Simulation summary

| Formula | Space group | Case | Method | Volume [Å^3/atom] | observed |
|---|---|---|---|---|---|
| V | Im-3m | -1.5% uniaxial strain along [111] | AM05 | 12.9 | unstrained V (Im-3m): volume = 13.85 Å³/atom (diffraction) |
| spinel cadmium gallate | - | - | r²SCAN | 11.4 | - |
| SnHg2ZnTe4 | P3m1 | - | GGA-PBEsol | 34.8 | - |
| In3Al2SbS6 | C2/m | - | PET-MAD-S 1.6 (machine-learned potential) | 22.0 | - |
| Mg6GaSn | Amm2 | - | PET-MAD-S 1.6 (machine-learned potential) | 21.7 | - |
| ZnTe (zinc telluride) | F-43m | - | Stillinger-Weber (force field) | 28.4 | volume = 28.22 Å³/atom (diffraction) |
| SrAl2C2 | P-3m1 | - | PET-OMat-S (machine-learned potential) | 14.4 | - |
| Zn2Cd2SSe2Te | Amm2 | - | HSE06 | 26.5 | - |